Simulation summary

Within SevenNet-0 (machine-learned potential), rock-salt tin monoselenide in Fm$\bar{3}$m is found to have a bulk elastic modulus of 48 GPa. In the lab, SnSe (Pnma) shows a bulk modulus of 31 GPa (isothermal).
anatase HfO2 in I41/amd was studied in MACE-MPA-0 (machine-learned potential), where its atomic volume equals 14.2 Å³/atom. When HfO2 (P21/c) is measured, the volume is 11.53 Å³/atom (diffraction).
MnFeNi$_{6}$ in P4/mmm (+1.6% biaxial strain in the (001) plane) was studied in PET-OMat-S (machine-learned potential), where its strain energy per atom equals 3.768 meV atom⁻¹ and its average in-plane stress (tensile positive) equals 3.255 GPa.
HfZrAs$_{4}$ in Pmn2$_{1}$ (-3% biaxial strain in the (100) plane) was studied in revPBE, where its electronic density of states near the Fermi level (within about 0.4 eV) equals 0.174 states/eV per atom, its strain energy per atom equals 23.74 meV atom⁻¹ and its average in-plane stress (tensile positive) equals -6.534 GPa.
Within DFT (PBE), La$_{2}$AgInSb$_{4}$ in P$\bar{4}$m2 (at 3 GPa) is found to have an electronic density of states near the Fermi level (within about 0.2 eV) of 0.464 states/eV per atom.
Within DFT (PBEsol), Ta$_{5}$TiC$_{6}$ in C2/m (+1.2% biaxial strain in the (001) plane) is found to have an electronic density of states near the Fermi level (within about 0.4 eV) of 0.313 states/eV per atom, a strain energy per atom of 6.274 meV atom⁻¹ and an average in-plane stress (tensile positive) of 7.606 GPa.
Within PET-MAD-S 1.6 (machine-learned potential), TiZr in Pmmn is found to have an atomic volume of 20.7 Å³/atom.
Mo$_{5}$Ag$_{2}$ in Fmmm (-1.5% biaxial strain in the (001) plane) was studied in r2SCAN meta-GGA, where its maximum distance from Ag to its first-shell neighbors equals 3.242 Å and its strain perpendicular to the (001) plane equals 1.283 %.